Computed values

NaBH₄ (sodium borohydride) (P4₂/nmc) by optB88-vdW -> bulk modulus 22 GPa [measured: bulk modulus = 22.2 GPa (tetragonal)]
titanite-type CaSi₂O₅ (C2/c) by rVV10 -> bulk modulus 164 GPa [measured: bulk modulus = 178.2 GPa (single crystal, single-crystal X-ray diffraction to 5.9 GPa)]
α-As2Te3 (C2/m) by SCAN, Reuss's bound, as under hydrostatic pressure -> bulk modulus 17 GPa [measured: bulk modulus = 24 GPa (powder, high-pressure X-ray diffraction)]
Nb (niobium), geometry optimized with r2SCAN by RPA -> bulk modulus 176 GPa [measured: bulk modulus = 169 GPa (bcc)]